| crystal | space group | system | observed | functional | remark | result |
|---|---|---|---|---|---|---|
| C15 ZrV2 | - | - | a = 7.445 Å (Cu2Mg type) | revPBE+D3 | - | a-axis length 7.191 Å |
| AlO(OH) | Pmn2_1 | - | - | r2SCAN0 | - | calculated bandgap 9.41 eV |
| Pd3P2S8 | P-3m1 | - | a = 6.836, c = 7.239 Å (trigonal, single crystal) | DFT (r2SCAN) | - | a-axis length 7.057 Å; unit-cell edge length c 7.318 Å |
| C15 CePt2 | - | - | - | revPBE | - | spin moment at the Ce site 0.83 μB |
| hexagonal Laves phase HfAl2 | - | - | - | vdW-DF2 | - | volume 17.8 A^3/atom |
| PbB4O7 | Pmn2_1 | - | a = 10.86, b = 4.463, c = 4.251 Å (293 K, diffraction, on the paper's own axes) | DFT (r2SCAN) | - | a-axis length 10.854 Å; b 4.461 Å; unit-cell edge length c 4.250 Å |
| rock salt NbC | - | - | zone-centre TO phonon = 17 THz (zone-centre optical mode, TO and LO not distinguished) | rev-vdW-DF2 | without LO-TO splitting | ω_max(Γ) 529 cm⁻¹ |
| Sr2Bi2O5 | Pnma | - | - | vdW-DF2 | - | ΔH_f -2.24 eV/atom |
| NaInSe2 | R-3m | using the r²SCAN-relaxed structure | - | QSGW with the vertex | - | calculated bandgap 2.41 eV |
| inverse spinel CoGa2O4 | Imma | - | - | DFT-LDA | in its own antiferromagnetic order | net magnetic moment μ 0.00 μB per atom |
| Cs2CdGe3S8 | P212121 | - | band gap = 3.38 eV (orthorhombic) | HSE06+D3 | - | calculated bandgap 3.42 eV |
| Th7Rh3 | P63mc | - | - | r2SCAN+rVV10 | - | crystal cohesive energy 6.78 eV/atom |
| HgCl | I4/mmm | - | band gap = 3.5 eV | hybrid DFT (HSE06) | - | calculated bandgap 4.03 eV |
| Ba3Sr2Ti5O15 | C2/m | - | - | BLYP | - | ΔH_f -3.21 eV/atom |
| rock salt EuS | - | after r2SCAN+rVV10 structural relaxation | band gap = 1.65 eV (bulk) | HISS | - | calculated bandgap 0.83 eV |
| HgTe | F-43m | - | volume = 33.50 Å³/atom (diffraction) | r2SCAN0 | - | volume 34.6 A^3/atom |